Simulation summary

Zn6SSe2Te3 [Pmm2] | PET-OMAD-S (machine-learned potential) | lowest optical phonon at the zone centre (negative if imaginary): 40.07 cm⁻¹
VCs$_{2}$Cl$_{5}$Br [I4mm] | PET-OMat-S (machine-learned potential) (remark: without LO-TO splitting) | highest zone-center phonon: 305 cm-1
Zn$_{4}$SnS$_{3}$Se$_{2}$ [Imm2] | PET-OMat-S (machine-learned potential) | formation energy: -0.61 eV/atom
sodium metathioantimonite [C2/m], +1.5% biaxial strain in the (001) plane | r2SCAN | longest distance from Sb to its first shell of neighbours: 2.946 Å | strain normal to the (001) plane: -0.746 %
ordered In$_{0.75}$Al$_{0.25}$Sb [P2/m] | r2SCAN | density of states within about 0.2 eV of the Fermi level: 0.602 states/eV per atom
Sc$_{3}$SiS$_{2}$ [Immm] | r2SCAN | longest distance from S to its first shell of neighbours: 2.666 Å
NiLiC$_{2}$O$_{6}$ [R$\bar{3}$] | PBEsol+SOC | magnetic moment: 0.10 μB/atom
Pb$_{2}$NiPdLa$_{2}$ [P$\bar{6}$m2] | HSE06 | volume: 24.9 Å³/atom
CdCu$_{2}$SiS$_{4}$ [Pmn2$_{1}$], +1.5% biaxial strain in the (010) plane | HSE06 | volume: 19.8 Å³/atom [lab value: unstrained CdCu2SiS4 (Pmn21): volume 19.24 Å³/atom (diffraction)]
Al$_{2}$Cu$_{4}$Co [I4mm] | optB86b-vdW | density of states within about 0.2 eV of the Fermi level: 0.715 states/eV per atom | spin polarisation near the Fermi level: -52.06 % | largest spin moment on one atom: 1.482 μB
Na2GeI4 [I4/mmm] | HLE17 | electron effective mass: 0.18 m_e
SnCuSb [P3m1] | r2SCAN-L | volume: 24.2 Å³/atom
IrTi$_{2}$WO$_{8}$ [Cmm2], +0.75% uniaxial strain along [001] | r2SCAN | volume: 10.9 Å³/atom
Bi2S3 [Pccn], +0.8% biaxial strain in the (001) plane | PBEsol (remark: doubtful) | hole mass (harmonic mean over directions): 0.455 m_e
PdBaF$_{5}$ [Immm], +0.5% biaxial strain in the (001) plane | MACE-MPA-0 (machine-learned potential) | energy relative to the unstrained cell: 0.403 meV/atom | mean in-plane stress, positive in tension: 0.642 GPa
ordered Zr$_{0.5}$Ti$_{0.5}$TaNb$_{2}$Ge$_{2}$ [Pmm2] | r2SCAN | calculated band gap: 0.00 eV
AlFe$_{4}$ [I4/m] | PET-OMat-S (machine-learned potential) | lowest optical phonon at the zone centre (negative if imaginary): 163.3 cm⁻¹
Cu$_{7}$Ti [P$\bar{6}$m2] | SevenNet-l3i5 (machine-learned potential) | formation energy: 0.01 eV/atom
HfNb6C2N5 [Imm2] | PET-MAD-S 1.6 (machine-learned potential) (remark: without LO-TO splitting) | highest zone-center phonon: 615 cm-1
NdCuGa3 [I4mm] | LDA+U | density of states within about 0.2 eV of the Fermi level: 0.254 states/eV per atom | spin polarisation near the Fermi level: -4.66 % | largest spin moment on one atom: 3.015 μB [lab value: ordered moment 2.33 μB (single crystal, for Nd, 0.3 K, single-crystal neutron diffraction)]
ZrCo5 [F-43m] | PBEsol | magnetic moment: 1.09 μB/atom
VTi$_{3}$O$_{8}$ [Immm] | PBEsol | density of states within about 0.4 eV of the Fermi level: 0.308 states/eV per atom | spin polarisation near the Fermi level: 79.10 % | largest spin moment on one atom: 0.831 μB
Cu$_{4}$IrTa [F$\bar{4}$3m] | SCAN+rVV10 | density of states within about 0.2 eV of the Fermi level: 0.197 states/eV per atom
α-UH2O4, under biaxial strain of +3% in the (100) plane | r2SCAN (remark: doubtful) | hole mass (harmonic mean over directions): 2.075 m_e
LuCu2O4 [I41/a] | PBEsol | density of states within about 0.4 eV of the Fermi level: 0.402 states/eV per atom | spin polarisation near the Fermi level: 27.36 % | largest spin moment on one atom: 0.227 μB
Ir$_{3}$RuO$_{8}$ [Immm], -1% biaxial strain in the (100) plane | r2SCAN | density of states within about 0.4 eV of the Fermi level: 0.453 states/eV per atom | energy relative to the unstrained cell: 3.518 meV/atom | mean in-plane stress, positive in tension: -4.987 GPa
Ti$_{2}$ScB$_{6}$ [P6/mmm] | HSE06 | calculated band gap: 0.00 eV
half-Heusler NiScSb | r2SCANh | calculated band gap: 0.65 eV [lab value: band gap 0.38 eV (Arrhenius fit of resistivity)]
Ga8As7Sb [R3] | PBEsol | volume: 21.6 Å³/atom
lanthanum monosilicate [C2/c] | r2SCAN | calculated smallest direct gap: 4.497 eV
Fe6C3N2 [R-3m] | MACE-MPA-0 (machine-learned potential) (remark: doubtful: it relaxed to a cell whose proportions differ from the given one's by over 8%) | lowest optical phonon at the zone centre (negative if imaginary): 32.11 cm⁻¹
Sc$_{4}$N$_{2}$Se$_{3}$ [C2/m] | BEEF-vdW | electron effective mass: 0.82 m_e